First-principles data

Zr3TaB6 in Amm2, orthorhombic | GGA-PBE | calculated energy band gap: 0.0 eV
IrSi3P3 in Cmc2_1, orthorhombic | r²SCAN | calculated energy band gap: 1.5 eV; vs experimental value: IrSi3P3 (Cm): smallest direct gap = 1.8 eV (powder, diffuse reflectance)
ZrSiS in P4/nmm, tetragonal | HSE06 | calculated energy band gap: 0.0 eV; vs experimental value: band gap = 0 eV (tetragonal layered, metallic, no gap)
SrRhSi3 in I4mm, tetragonal, ISPIN = 1 | GGA-PBE | calculated energy band gap: 0.0 eV
scheelite-type NaIO4 in I41/a | G0W0 with spin-orbit coupling | calculated energy band gap: 5.0 eV
LaInS3 in Pnma, orthorhombic | GGA-PBE | calculated energy band gap: 1.0 eV
CdAl2HfS6 in P-3m1, trigonal | HSE06 | calculated energy band gap: 0.7 eV
CsBaPtAu in F-43m, cubic | HSE06 | calculated energy band gap: 0.0 eV
ThTiO4 in I4_1/a, tetragonal | HSE06 | calculated energy band gap: 5.5 eV
antifluorite Mg2C | DD-r2SCANH | calculated energy band gap: 1.7 eV
FrCaI3 in Pnma | HSE06 | calculated energy band gap: 4.9 eV
Li2CaGeO4 in I-4, tetragonal | HSE06 | calculated energy band gap: 5.5 eV